HfSiC2 (Pm) by PBEsol => cell length a 5.493 angstrom, b-axis lattice constant 3.190 angstrom, lattice constant c 13.16 angstrom, crystallographic density D<sub>x</sub> 8.312 g/cm3, ⟨d<sub>NN</sub>⟩ 1.983 angstrom, lattice parameter β (conventional cell) 92.90 degrees
orthorhombic GdBiFe<sub>2</sub>O<sub>6</sub> (Pmc2<sub>1</sub>, #26) by PBE+U => cell length a 7.821 angstrom, b-axis lattice constant 5.440 angstrom, lattice constant c 5.687 angstrom
monoclinic Ge<sub>4</sub>S<sub>2</sub>SeTe (Pm, #6), (001)-plane biaxial strain: +2% by rev-vdW-DF2 => cell length a 4.549 angstrom, b-axis lattice constant 3.951 angstrom, lattice constant c 10.80 angstrom, crystallographic density D<sub>x</sub> 4.800 g/cm3, ⟨d<sub>NN</sub>⟩ 2.514 angstrom, smallest first-neighbour distance of sulfur 2.419 angstrom
hexagonal ZrReSe<sub>4</sub> (P-6m2, #187), ε_[11-20] = +0.8%, uniaxial by PBE+D3(BJ) => cell length a 3.490 angstrom, lattice constant c 12.35 angstrom, crystallographic density D<sub>x</sub> 7.510 g/cm3, ⟨d<sub>NN</sub>⟩ 2.599 angstrom, smallest first-neighbour distance of selenium 2.535 angstrom, longest Se–neighbour distance in the first coordination sphere 2.665 angstrom
tetragonal germanium(IV) oxide, (001)-plane biaxial strain: +0.5% by PBEsol => cell length a 4.448 angstrom, lattice constant c 2.878 angstrom, crystallographic density D<sub>x</sub> 6.102 g/cm3, ⟨d<sub>NN</sub>⟩ 1.884 angstrom, smallest first-neighbour distance of germanium 1.884 angstrom, longest Ge–neighbour distance in the first coordination sphere 1.929 angstrom; vs experiment: unstrained GeO2 (P42/mnm): a = 4.395, c = 2.86 Å (X-ray diffraction); unstrained GeO2 (tetragonal, P42/mnm): density 6.24 g/cm³
Nb2CSi (Pmmn), at 3 GPa by PBE => cell length a 3.103 angstrom, b-axis lattice constant 4.754 angstrom, lattice constant c 7.602 angstrom, crystallographic density D<sub>x</sub> 6.692 g/cm3, ⟨d<sub>NN</sub>⟩ 2.241 angstrom, smallest first-neighbour distance of niobium 2.114 angstrom
hexagonal tungsten mononitride (WN) (P6<sub>3</sub>mc, #186), (0001)-plane biaxial strain: +4.5% by PBEsol => cell length a 3.016 angstrom, lattice constant c 6.190 angstrom, crystallographic density D<sub>x</sub> 13.47 g/cm3, ⟨d<sub>NN</sub>⟩ 1.971 angstrom, smallest first-neighbour distance of nitrogen 1.971 angstrom, longest N–neighbour distance in the first coordination sphere 2.073 angstrom; vs experiment: unstrained WN (hexagonal, P-6m2): density 15940 kg/m³
monoclinic Mn<sub>5</sub>Fe<sub>5</sub>B<sub>4</sub>Si<sub>2</sub> (Cm, #8), (001)-plane biaxial strain: -3% by PBEsol => cell length a 7.529 angstrom, b-axis lattice constant 9.818 angstrom, lattice constant c 5.474 angstrom, crystallographic density D<sub>x</sub> 7.400 g/cm3, ⟨d<sub>NN</sub>⟩ 2.071 angstrom, smallest first-neighbour distance of iron 2.068 angstrom
VLuB2O6 (R-3) by PBE+U => cell length a 4.805 angstrom, lattice constant c 15.53 angstrom
trigonal TaSiC<sub>2</sub> (P3m1, #156), ε_[0001] = -1.2%, uniaxial by PBEsol => cell length a 3.225 angstrom, lattice constant c 10.75 angstrom, crystallographic density D<sub>x</sub> 7.992 g/cm3, ⟨d<sub>NN</sub>⟩ 1.951 angstrom, smallest first-neighbour distance of carbon 1.865 angstrom, longest C–neighbour distance in the first coordination sphere 2.137 angstrom
trigonal Sn<sub>4</sub>Ge<sub>9</sub>Si<sub>3</sub> (P3m1, #156) by PBEsol => cell length a 4.132 angstrom, lattice constant c 27.11 angstrom, crystallographic density D<sub>x</sub> 5.023 g/cm3, ⟨d<sub>NN</sub>⟩ 2.471 angstrom
rhombohedral Cs<sub>2</sub>ZnSeSO<sub>6</sub> (R-3m, #166), (0001)-plane biaxial strain: -0.5% by PBEsol => cell length a 5.494 angstrom, lattice constant c 42.23 angstrom, crystallographic density D<sub>x</sub> 4.857 g/cm3, ⟨d<sub>NN</sub>⟩ 1.945 angstrom, smallest first-neighbour distance of cesium 3.065 angstrom, longest Cs–neighbour distance in the first coordination sphere 3.738 angstrom
orthorhombic Fe<sub>3</sub>Co<sub>7</sub> (Amm2, #38) by PBEsol => cell length a 4.044 angstrom, b-axis lattice constant 2.451 angstrom, lattice constant c 21.32 angstrom, crystallographic density D<sub>x</sub> 9.119 g/cm3, ⟨d<sub>NN</sub>⟩ 2.440 angstrom, smallest first-neighbour distance of iron 2.451 angstrom
cubic MnN<sub>2</sub>O<sub>6</sub> (Pa-3, #205) by PBEsol => cell length a 7.638 angstrom, crystallographic density D<sub>x</sub> 2.667 g/cm3, ⟨d<sub>NN</sub>⟩ 1.358 angstrom; vs experiment: a = 7.527 Å (diffraction); MnN2O6 (orthorhombic): density 2.2 g/cm³ (298 K)
CoCuTe4 (P21/c) by PBEsol => cell length a 6.408 angstrom, b-axis lattice constant 6.324 angstrom, lattice constant c 6.319 angstrom, crystallographic density D<sub>x</sub> 8.211 g/cm3, ⟨d<sub>NN</sub>⟩ 2.554 angstrom, lattice parameter β (conventional cell) 91.72 degrees
monoclinic ZrTi<sub>3</sub>Si<sub>2</sub>Ge<sub>2</sub> (Pm, #6), (001)-plane biaxial strain: -0.5% by r2SCAN => cell length a 5.135 angstrom, b-axis lattice constant 3.652 angstrom, lattice constant c 7.308 angstrom, crystallographic density D<sub>x</sub> 5.647 g/cm3, ⟨d<sub>NN</sub>⟩ 2.531 angstrom, smallest first-neighbour distance of germanium 2.457 angstrom
trigonal Mo<sub>2</sub>V<sub>2</sub>S<sub>7</sub>Te (P3m1, #156), (0001)-plane biaxial strain: -2% by PBE+D3(BJ) => cell length a 3.125 angstrom, lattice constant c 24.15 angstrom, crystallographic density D<sub>x</sub> 5.249 g/cm3, ⟨d<sub>NN</sub>⟩ 2.387 angstrom, smallest first-neighbour distance of molybdenum 2.370 angstrom, longest Mo–neighbour distance in the first coordination sphere 2.394 angstrom
In2Ga8As5Sb5 (Cm), -2% biaxial strain in the (001) plane by PBEsol => cell length a 33.89 angstrom, b-axis lattice constant 4.148 angstrom, lattice constant c 7.421 angstrom, crystallographic density D<sub>x</sub> 5.647 g/cm3, ⟨d<sub>NN</sub>⟩ 2.502 angstrom, smallest first-neighbour distance of arsenic 2.404 angstrom
orthorhombic Pt<sub>2</sub>GeSi (Pmc2<sub>1</sub>, #26) by PBE => cell length a 3.687 angstrom, b-axis lattice constant 6.098 angstrom, lattice constant c 5.749 angstrom, crystallographic density D<sub>x</sub> 12.61 g/cm3, ⟨d<sub>NN</sub>⟩ 2.450 angstrom, smallest first-neighbour distance of germanium 2.522 angstrom
rhombohedral Al<sub>4</sub>C<sub>2</sub>Ge (R3m, #160), at 4 gigapascals by LDA => cell length a 3.171 angstrom, lattice constant c 32.22 angstrom, crystallographic density D<sub>x</sub> 3.632 g/cm3, ⟨d<sub>NN</sub>⟩ 2.082 angstrom, smallest first-neighbour distance of germanium 2.490 angstrom, longest Ge–neighbour distance in the first coordination sphere 2.490 angstrom
tetragonal nickelous oxide (NiO) (P4<sub>2</sub>/mmc, #131) by PBEsol => cell length a 2.783 angstrom, lattice constant c 4.961 angstrom, crystallographic density D<sub>x</sub> 6.458 g/cm3, ⟨d<sub>NN</sub>⟩ 1.864 angstrom; vs experiment: NiO (Fm-3m): density 6.72 g/cm³ (298 K)
orthorhombic Ga<sub>3</sub>AlPAs<sub>3</sub> (Amm2, #38), ε_[010] = -1.6%, uniaxial by PBE => cell length a 4.023 angstrom, b-axis lattice constant 7.911 angstrom, lattice constant c 11.43 angstrom, crystallographic density D<sub>x</sub> 4.489 g/cm3, ⟨d<sub>NN</sub>⟩ 2.427 angstrom, smallest first-neighbour distance of aluminum 2.444 angstrom
B20 PtAl (P213) by r2SCAN => cell length a 4.878 angstrom, crystallographic density D<sub>x</sub> 12.71 g/cm3, ⟨d<sub>NN</sub>⟩ 2.604 angstrom, smallest first-neighbour distance of platinum 2.604 angstrom, longest Pt–neighbour distance in the first coordination sphere 2.626 angstrom; vs experiment: a = 4.864 Å (cubic chiral B20 (FeSi type), 300 K, powder XRD), density 12.8 g/cm³ (X-ray)
orthorhombic Pb<sub>2</sub>Cd<sub>2</sub>SeTe<sub>3</sub> (Pmmm, #47) by r2SCAN => cell length a 4.373 angstrom, b-axis lattice constant 6.295 angstrom, lattice constant c 8.770 angstrom, crystallographic density D<sub>x</sub> 7.573 g/cm3, ⟨d<sub>NN</sub>⟩ 3.061 angstrom
Ga4Al2N3P3 (Cm), -4.5% biaxial strain in the (100) plane by PBEsol => cell length a 13.43 angstrom, b-axis lattice constant 3.349 angstrom, lattice constant c 7.948 angstrom, crystallographic density D<sub>x</sub> 4.493 g/cm3, ⟨d<sub>NN</sub>⟩ 2.036 angstrom, smallest first-neighbour distance of gallium 1.972 angstrom
SrSnS3 (R3m), at 1 GPa by PBE => cell length a 4.051 angstrom, lattice constant c 25.53 angstrom, crystallographic density D<sub>x</sub> 4.155 g/cm3, ⟨d<sub>NN</sub>⟩ 2.753 angstrom, smallest first-neighbour distance of tin 2.646 angstrom, longest Sn–neighbour distance in the first coordination sphere 2.852 angstrom
2H-carborundum (P6<sub>3</sub>mc, #186) by r2SCAN => cell length a 3.075 angstrom, lattice constant c 5.048 angstrom, crystallographic density D<sub>x</sub> 3.221 g/cm3, ⟨d<sub>NN</sub>⟩ 1.883 angstrom, smallest first-neighbour distance of carbon 1.883 angstrom, longest C–neighbour distance in the first coordination sphere 1.897 angstrom; vs experiment: a = 3.08, c = 5.05 Å (2H (wurtzite)), density 3.2 g/cm³ (2H wurtzite, single crystal, X-ray density, X-ray diffraction)
orthorhombic W<sub>4</sub>HfSi<sub>7</sub> (Amm2, #38), at 4 gigapascals by r2SCAN => cell length a 9.127 angstrom, b-axis lattice constant 4.578 angstrom, lattice constant c 8.080 angstrom, crystallographic density D<sub>x</sub> 10.92 g/cm3, ⟨d<sub>NN</sub>⟩ 2.582 angstrom, mean distance between the hafnium site and the 10 closest atoms 2.700 angstrom
monoclinic Hf<sub>2</sub>Sn<sub>2</sub>S<sub>7</sub>Te (Cm, #8), at 6 gigapascals by r2SCAN => cell length a 12.46 angstrom, b-axis lattice constant 7.195 angstrom, lattice constant c 7.152 angstrom, crystallographic density D<sub>x</sub> 5.930 g/cm3, ⟨d<sub>NN</sub>⟩ 2.527 angstrom, smallest first-neighbour distance of tellurium 2.784 angstrom
monoclinic AgAuCrO<sub>3</sub> (C2/c, #15) by PBE+U => cell length a 17.41 angstrom, b-axis lattice constant 7.204 angstrom, lattice constant c 5.226 angstrom, lattice parameter β (conventional cell) 102.8 degrees
monoclinic Nb<sub>3</sub>AsP<sub>2</sub> (Cm, #8), (001)-plane biaxial strain: +2.25% by PBE => cell length a 12.29 angstrom, b-axis lattice constant 3.475 angstrom, lattice constant c 9.958 angstrom, crystallographic density D<sub>x</sub> 6.774 g/cm3, ⟨d<sub>NN</sub>⟩ 2.566 angstrom, smallest first-neighbour distance of phosphorus 2.527 angstrom
tetragonal LaAgSb<sub>2</sub> (P4/nmm, #129) by PBEsol => cell length a 4.377 angstrom, lattice constant c 10.65 angstrom, crystallographic density D<sub>x</sub> 7.977 g/cm3, ⟨d<sub>NN</sub>⟩ 3.004 angstrom; vs experiment: a = 4.394, c = 10.868 Å (tetragonal layered, single crystal, 240 K, single-crystal X-ray diffraction)